Q: What does PET-MAD-S 1.6 (machine-learned potential) give for SnGe8Si3 in Pmm2?
A: The bulk elastic modulus is 67 GPa.

Q: What does PET-OMat-S (machine-learned potential) give for cubic BaSrAgBi in F-43m (at a pressure of 6 GPa)?
A: The volume is 31 A^3/atom.

Task: estimate the DFT (PBEsol) result for orthorhombic Cs2Li4AsSb in Pmm2 (remark: doubtful).
Answer: average ε∞ 6.624, lattice thermal conductivity at 300 K, averaged over x, y and z 0.932 W/mK, mean phonon thermal conductivity κph at 300 K, excluding phonon-isotope scattering 0.938 W/mK and n∞ (orientational average) 2.574

Task: estimate the DFT (r2SCAN) result for orthorhombic Mg2CdO3 in Immm.
Answer: mass per unit volume 4.757 g cm⁻³, average nearest-neighbor distance ⟨dNN⟩ 1.959 Å and length of lattice vector a 3.001 Å

When unstrained B (phase not stated) is measured, the band gap is 1.5 eV (approximate).
Q: What does hybrid DFT (HSE06) give for α-B in R-3m (+2.4% biaxial strain in the (0001) plane, other dimensions held)?
A: The computed energy band gap is 2.5 eV.

Q: What does DFT (r2SCAN) give for rhombohedral Al4C3 (biaxially strained by -2% in the (10-10) plane)?
A: The softest optical mode frequency at q = 0 (negative if unstable) is 177.8 cm⁻¹, the lattice thermal conductivity at 300 K, averaged over x, y and z is 32.93 W/mK, the lattice thermal conductivity κ⊥ (normal to c) at 300 K is 33.54 W/mK, the lattice contribution to the c-axis thermal conductivity at 300 K is 31.70 W/mK and the mean phonon thermal conductivity κph at 300 K, excluding phonon-isotope scattering is 32.98 W/mK.

Task: estimate the vdW-DF3-opt1 result for trigonal TiSn2O6 in P-31m.
Answer: computed minimum direct band gap 2.570 eV

Q: What does DFT (r2SCAN) give for orthorhombic Ag2ScF5 in Immm?
A: The softest optical mode frequency at q = 0 (negative if unstable) is 72.04 cm⁻¹, the average ε∞ is 2.814 and the n∞ (orientational average) is 1.677.

Q: What does PET-OMAD-S (machine-learned potential) give for rhombohedral KInCl3 in R3 (biaxially strained by -0.5% in the (0001) plane)?
A: The strain energy is 0.142 meV atom⁻¹ and the mean in-plane stress σ∥ (positive = tensile) is -0.103 GPa.

Task: estimate the TM result for tetragonal FePtCu2 in P4mm (at the lattice parameters of FeNiCu2).
Answer: net spin moment 0.7 Bohr magnetons per atom

Q: What does r2SCAN+SOC give for ZnCdSe2 in Cm?
A: The ΔEf is -0.8 eV per atom.

Task: estimate the DFT (LDA) result for trigonal Nb2Ru in P-3m1 (at a pressure of 2 GPa).
Answer: volume 16 A^3/atom

Q: What does optB86b-vdW give for Ru2Ni in I4/mmm?
A: The volume is 13 A^3/atom.

Q: What does DFT (r2SCAN) give for orthorhombic Mg2CdHgS2Se2 in Pmm2 (biaxially strained by +3% in the (010) plane)?
A: The distance from Mg to its farthest first-shell neighbor is 2.584 Å and the εzz (z normal to the (010) plane) is -2.642 %.

Task: estimate the r2SCAN+rVV10 result for monoclinic ZrSnPtS4Se2 in Cm (remark: doubtful: the cell and its end members may not have kept one structure).
Answer: excess enthalpy over a mechanical mixture of Cm ZrSn2S4Se2 and Cm ZrPt2S4Se2 8.809 meV atom⁻¹

Q: What does r2SCAN+D4 give for LiAg2BiCl6 in R3?
A: The softest optical mode frequency at q = 0 (negative if unstable) is 35.11 cm⁻¹, the average ε∞ is 3.916, the n∞ (orientational average) is 1.979 and the optical anisotropy Δn (ne − no) is -0.051.

Task: estimate the CAM-B3LYP result for tetragonal CdHg2Zn2Se5 in I-4m2 (biaxially strained by +1% in the (001) plane).
Answer: computed energy band gap 3.2 eV

Q: What does DFT (LDA) give for orthorhombic Ga2AlBP4 in Amm2?
A: The computed energy band gap is 0.8 eV.

Task: estimate the DFT (LDA) result for tetragonal PtAgCu in I4mm (remark: doubtful: it includes the strain energy of another functional's geometry).
Answer: ΔEf 0.0 eV per atom

In experiments on FeSi2 (β, Cmce), the band gap is 0.83 eV (single crystal, indirect, p-type, extrapolated to 0 K, exciton binding energy of 12.6 meV assumed, optical absorption).
Q: What does HSEsol give for fluorite-type FeSi2 (biaxially strained by +1% in the (111) plane)?
A: The computed energy band gap is 0.0 eV.

Task: estimate the DFT (LDA) result for tetragonal K2CdSiO4 in I-4.
Answer: volume 15 A^3/atom

Task: estimate the hybrid DFT (HSE06) result for tetragonal Ca6MgCd3In2 in I4mm (at the lattice parameters of Ca6MgCd3Al2).
Answer: computed energy band gap 0.0 eV

Task: estimate the DFT (PBEsol) result for monoclinic Sr2InTaO6 in C2/m.
Answer: VRH shear modulus G 68.36 GPa, Young's modulus (Voigt–Reuss–Hill average) 179.2 GPa, VRH Poisson's ratio 0.310, polycrystalline longitudinal elastic wave velocity vl 5.944 km/s and S-wave velocity of the polycrystalline material 3.117 km/s

When SrTiO3 (I4/mcm) is measured, the volume is 11.84 Å³/atom (diffraction).
Task: estimate the vdW-DF3-opt2 result for antiferrodistortive SrTiO3.
Answer: volume 12 A^3/atom

Task: estimate the PET-OMat-S (machine-learned potential) result for InGa2BP3Sb in Amm2.
Answer: ΔEf -0.1 eV per atom

Q: What does DFT (PBEsol) give for orthorhombic Mo4SiCN2 in Pmm2?
A: The elastic Debye temperature θD is 664.4 K.

Q: What does PET-MAD-S 1.6 (machine-learned potential) give for tetragonal Cd2SbI in I-42d?
A: The ΔEf is -0.4 eV per atom.

Q: What does DFT (LDA) give for CaZnOS in P63mc (+1.5% uniaxial strain along [11-20], other dimensions held)?
A: The strain energy is 1.716 meV atom⁻¹ and the σ (uniaxial, tension positive) is 2.183 GPa.

Task: estimate the HISS result for Ag2HgSiSe4 in I-42m (+4.5% shear strain between [110] and [001]).
Answer: computed energy band gap 1.3 eV

Experiment gives unstrained Fe3Si (DO3, Fm-3m) an ordered moment of 2.3 μB (for Fe, B site, neutron diffraction).
Task: estimate the hybrid DFT (HSE06) result for D03 Fe3Si (-3.6% [110] uniaxial strain).
Answer: average DOS within approximately ±0.2 eV of the Fermi level 0.243 states/eV per atom, spin polarisation near the Fermi level -3.17 % and maximum site-projected spin moment 2.938 μB

Q: What does DFT (r2SCAN) give for tetragonal Y4NbV3Si4 in I-42m (remark: doubtful; without LO-TO splitting)?
A: The highest Γ-point phonon frequency is 355 cm⁻¹.

Experiment gives NbCrN (P4/nmm) a volume of 11.36 Å³/atom (diffraction).
Task: estimate the optB88-vdW result for Z phase (NbCrN).
Answer: volume 11 A^3/atom